DFT results

Within r²SCAN, beta-ZnNi (Pm-3m) is found to have a mean atomic volume of 11.6 Å³ per atom. In experiments on ZnNi (Pm-3m), the volume is 12.30 Å³/atom (diffraction). BeNbH (Cmcm) (non-spin-polarized) was studied in r²SCAN, where its mass per unit volume equals 6.13 g/cc, its cohesion energy equals 4.55 eV/atom and its DOS at E_F equals 0.126 per eV per atom. NiNdCaO4 (I4mm) was studied in r²SCAN, where its heat of formation equals -2.64 eV/atom. CuNaS2(110) (Cccm) was studied in r²SCAN, where its specific surface energy equals 0.13 J m-2. Within HSE06, LaAsTe3 (Pna21) is found to have a theoretical band gap of 1.18 eV. YPd2Al (Fm-3m) was studied in r²SCAN, where its theoretical band gap equals 0.00 eV. V2LiNaO6 (C2/c) was studied in HSE06, where its theoretical minimum direct energy gap equals 4.75 eV. Within HSE06, Sc4Sr3O9 (R3) is found to have a theoretical band gap of 5.13 eV.